Calculated properties

Compound, Symmetry, Case, Method, Remark, Result, experimental value
PbRhTiLi, F-43m, +0.5% uniaxial strain parallel to [001], MS-B86bl, -, atomic volume 16 Å³ per atom, -
BaMgGeSe4, P4/nbm, -, PET-OMAD-S+D3(BJ) (machine-learned potential), -, elastic stiffness c44 3.40 GPa; VRH Poisson's ratio 0.349; aggregate compressional wave velocity VP 2.937 km s⁻¹; transverse acoustic velocity vT in polycrystalline form 1.416 km s⁻¹; Debye temperature from elastic wave velocities 155.8 K, -
Pt3Co, C2/m, +1.2% (001) biaxial strain, mBEEF, "doubtful: the run may have ended in a false, metastable or unconverged electronic or spin state", DOS near EF (about ±0.2 eV) 1.045 states/eV per atom; average band velocity magnitude at EF 3.651 10⁵ m/s; spin polarization near EF -25.90 %; largest single-site spin moment (m_max) 2.216 μB, "unstrained Pt3Co (L1_2 ordered, Pm-3m): ordered moment = 1.64 μB (for Co, bulk, chemically ordered, polarized neutron scattering)"
In4CdP4Se, R3m, +2.4% shear deformation between [1-100] and [11-20], DFT-HSE06, -, calculated Eg^dir 1.144 eV; ΔE vs. the undeformed cell 1.654 meV/atom; shear component of the stress tensor 0.839 GPa, -
RbBrCl2, R-3m, -, DFT-PBEsol, -, density 3.323 g/cm3; average nearest-neighbor distance 2.645 angstrom; unit cell dimension a 5.941 angstrom; c 11.59 angstrom; average distance from the Rb site to its 8 nearest neighbors 3.446 angstrom, -
KNbO3, Amm2, -1.2% biaxial strain in the (001) plane, DFT-r2SCAN, without LO-TO splitting, top zone-centre optical mode 621 cm-1, "unstrained KNbO3 (orthorhombic perovskite, Amm2): highest zone-centre phonon = 600 cm⁻¹ (ceramic, 300 K, Raman)"
AuZr2, C2/m, -, DFT (LDA), -, DOS near EF (about ±0.4 eV) 0.705 states/eV per atom, -
ZnCd3STe3, R3m, "+3% equibiaxial strain in (11-20), other strain components zero", PET-OMat-S+D3(BJ) (machine-learned potential), without LO-TO splitting, top zone-centre optical mode 247 cm-1, -
ordered Mg0.5Hg0.5Te, Pmn2_1, 4 GPa, LDA (VWN), -, calculated electronic band gap 0.7 eV, -
RuLaBa2O6, P-1, -0.5% (100) biaxial strain, vdW-DF-C09, not the ground state, magnetization M 0.3 μB per atom, -
TaVPd10, C2/m, -, PBEsol+SOC, -, calculated electronic band gap 0.0 eV, -
TaZr2SiC4, P3m1, "+3% equibiaxial strain in (11-20), other strain components zero", DFT-r2SCAN, -, average nearest-neighbor distance 2.077 angstrom; smallest first-neighbour distance of carbon 2.001 angstrom; distance from carbon to the furthest atom in its first coordination sphere 2.254 angstrom, -